GFN1-xTB (tight binding) run on ordered In0.5Ga0.5P (space group P3m1), -0.8% biaxial strain in the (0001) plane finished: volume = 23.8 Å³ per atom
MACE-MPA-0+D3(BJ) (machine-learned potential) run on CsBSe3 (space group P21/c), -2% uniaxial strain along [010] finished: volume = 28.1 Å³ per atom; vs experiment: unstrained CsBSe3 (P21/c): volume 28.56 Å³/atom (diffraction)
DFT (PBEsol) run on WS (space group P-6m2) finished: volume = 14.1 Å³ per atom
DFT (PBE) run on Cd2CaP2 (space group P-3m1), at 1.5 GPa finished: volume = 22.2 Å³ per atom; vs experiment: Cd2CaP2 (P-3m1) at ambient pressure: volume 22.28 Å³/atom (diffraction)
rev-vdW-DF2 run on PdPtSe4 (space group P21/c), +3% biaxial strain in the (001) plane finished: volume = 21.3 Å³ per atom
DFT (PBE) run on Ti2N2O (space group Cmc21) finished: volume = 16.7 Å³ per atom
DFT (r2SCAN) run on TbN (space group Fm-3m) finished: volume = 14.7 Å³ per atom; vs experiment: volume 15.01 Å³/atom (diffraction)
PET-OMAD-S (machine-learned potential) run on tetragonal BaTiO3 (space group P4mm), -2.4% biaxial strain in the (110) plane finished: volume = 12.3 Å³ per atom; vs experiment: unstrained BaTiO3 (P4mm): volume 12.81 Å³/atom (298 K, diffraction)
PET-OMat-S (machine-learned potential) run on MgZnO2 (space group P4/mmm), -1.5% uniaxial strain along [100] finished: volume = 9.9 Å³ per atom
GFN1-xTB (tight binding) run on ordered In0.75Al0.25P (space group P-4m2) finished: volume = 25.1 Å³ per atom
DFT (PBE) run on MoTi (space group R-3m) finished: volume = 16.4 Å³ per atom
PBE+U run on FeMg7Ge4O16 (space group P-1) finished: volume = 11.3 Å³ per atom
DFT (PBEsol) run on hcp Al, -1% biaxial strain in the (0001) plane finished: volume = 16.3 Å³ per atom; vs experiment: unstrained Al (Fm-3m): volume 16.41 Å³/atom (diffraction)
DFT (PBE) run on SiGe (space group P3m1) finished: volume = 22.0 Å³ per atom
DFT (PBEsol) run on Ti2SrBaO6 (space group P4/mmm), +3.6% biaxial strain in the (110) plane finished: volume = 12.8 Å³ per atom
PET-OMat-S (machine-learned potential) run on CoAl (space group R-3m) finished: volume = 12.4 Å³ per atom
DFT (PBE) run on Ga2NP (space group P3m1), +0.75% uniaxial strain along [11-20] finished: volume = 16.2 Å³ per atom
DFT (r2SCAN) run on YInN2 (space group P4/nmm) finished: volume = 13.7 Å³ per atom
PET-OMat-S (machine-learned potential) run on HgMgPBr (space group R3m) finished: volume = 29.7 Å³ per atom
DFT (r2SCAN) run on face-centered cubic Ag finished: volume = 17.3 Å³ per atom; vs experiment: volume 17.05 Å³/atom (293 K, diffraction)
DFT (PBE) run on Zn2HgCdS4 (space group Cm), -2.4% biaxial strain in the (010) plane finished: volume = 22.7 Å³ per atom
rigid-ion Morse (force field) run on rutile GeO2 (space group P42/mnm), +1.6% uniaxial strain along [100] finished: volume = 9.5 Å³ per atom; vs experiment: unstrained GeO2 (P42/mnm): volume 9.20 Å³/atom (diffraction)
DFT (PBE) run on ZrTiV2Co4Si4 (space group Pm), +1% biaxial strain in the (001) plane finished: volume = 13.2 Å³ per atom
r²SCAN+rVV10 run on V2SiN2S2 (space group P-6m2), -1.6% biaxial strain in the (0001) plane finished: volume = 11.2 Å³ per atom